Simulation summary

DFT (PBEsol) run on ZrN (P6₃/mmc), (101̄0) slab, 5.5-Å-thick slab finished: E_vac − EF = 3.9 eV [observed: ZrN (Fm-3m): work function 3.9 eV]
DFT (PBE) run on L11 PtCo (R-3m), (11-20) surface, 6.8 Å film finished: E_vac − EF = 4.8 eV
r2SCAN+rVV10 run on 1T'-MoTe₂, two-dimensional (2D) nanosheet, 2 layers thick finished: E_vac − EF = 4.7 eV [observed: MoTe2 (1T' (monoclinic), P21/m): work function 4.5 eV (film, UPS)]
DFT (PBE) run on Zr, (0001) thin film, roughly 13 angstroms thick finished: E_vac − EF = 4.4 eV
PW91 run on Pt2GeSi (Pmn21), (100) surface, 7.3 Å film finished: E_vac − EF = 4.8 eV
DFT (PBEsol) run on B2 TiZn, (110) slab, 10.9-Å-thick slab finished: E_vac − EF = 4.3 eV
DFT (r2SCAN) run on NiGa₂S₄, Mn_Ga in a sheet, 1/8 substitution (remark: not the ground state; doubtful) finished: E_vac − EF = 5.8 eV
DFT (LDA) run on nickeline (NiAs) (P6₃/mmc), (112̄0) slab, 7.2-Å-thick slab finished: E_vac − EF = 5.2 eV
DFT (LDA) run on L11 PtCu (R3̄m), (101̄0) slab, 5.5-Å-thick slab finished: E_vac − EF = 5.3 eV
DFT (r2SCAN) run on CaSb2 (Cmcm), (100) surface, 9.1 Å film finished: E_vac − EF = 3.7 eV
DFT (PBE) run on Cr₂CO (P6̄m2), (112̄0) slab, 4.1-Å-thick slab (remark: doubtful) finished: E_vac − EF = 4.3 eV
DFT (PBE) run on CoNiSi (Pnma), (010) slab, 7.3-Å-thick slab finished: E_vac − EF = 4.9 eV
DFT (PBE) run on Pd, (111) slab, 4.6-Å-thick slab finished: E_vac − EF = 5.2 eV [observed: work function 5.55 eV ((111) face)]
r2SCAN+D3(BJ) run on K, (0001) thin film, around 8 angstroms thick, outermost potassium swapped out for cesium finished: E_vac − EF = 2.1 eV
DFT (r2SCAN) run on Pd₄Se (P4̄2₁c), (001) slab, 8.5-Å-thick slab finished: E_vac − EF = 4.7 eV
DFT (PBE) run on ZrTe₂, two-dimensional (2D) nanosheet finished: E_vac − EF = 4.8 eV